{"compound": "half-Heusler ZrCoSb", "method": "r2SCAN meta-GGA", "shear modulus [GPa]": 86, "Young's modulus [GPa]": 216, "experiment": "Young's modulus = 201 GPa"}
{"compound": "ZrRhCu2", "space_group": "I4/mmm", "system": "(111) surface", "method": "r2SCAN+rVV10", "work function [eV]": 4.31}
{"compound": "LiNi3Ga4", "space_group": "R-3m, #166", "method": "r2SCAN meta-GGA", "density [g/cm³]": 7.87, "energy above competing phases [meV/atom]": 55, "cohesive energy [eV/atom]": 3.72, "states at Fermi level [per eV per atom]": 0.35}
{"compound": "Cd2OTe", "space_group": "I-42d, #122", "method": "the study of doping limits (r2SCAN, against HSE06's band edges)", "n-type doping limit below the conduction-band bottom [eV]": -1.65}
{"compound": "C4N5S3", "space_group": "P21/c", "method": "r2SCAN+rVV10", "formation energy [eV/atom]": 0.28}
{"compound": "ZrTe4", "space_group": "P4/mcc", "system": "(100) surface, slab: large", "method": "the study of adsorption in BEEF-vdW (on RPBE's structures)", "spread of the adsorption energy of S over BEEF-vdW's ensemble [eV]": 0.12}
{"compound": "Ca3Pd2Ga9(0 1 1) surface", "space_group": "Immm, #71", "method": "r2SCAN meta-GGA", "surface energy [J/m2]": 0.98}
{"compound": "CoNbO4", "space_group": "C2/m, #12", "system": "neutral oxygen monovacancy (V_{O})", "method": "r2SCAN+rVV10", "change of the net moment by a vacancy [μB]": 0.00}
{"compound": "calcium-ferrite-type CaGa2O4", "space_group": "Pnma, #62", "method": "an estimate of Ce³⁺'s light (r2SCAN+U ΔSCF and a learned potential's force constants, scaled to measurement)", "estimated energy of Ce³⁺'s 5d-4f emission [eV]": 2.48}
{"compound": "Ho5SiS4", "space_group": "I4/m", "method": "r2SCAN meta-GGA", "density [g/cm³]": 7.62, "energy above competing phases [meV/atom]": -1, "states at Fermi level [per eV per atom]": 0.32}
{"compound": "Ba3Tl2", "space_group": "I4/mmm, #139", "method": "rev-vdW-DF2", "net magnetic moment [μB/atom]": 0.00}
{"compound": "dolomite-type MgSn(BO3)2", "method": "G0W0 with spin-orbit coupling", "calculated band gap [eV]": 7.04}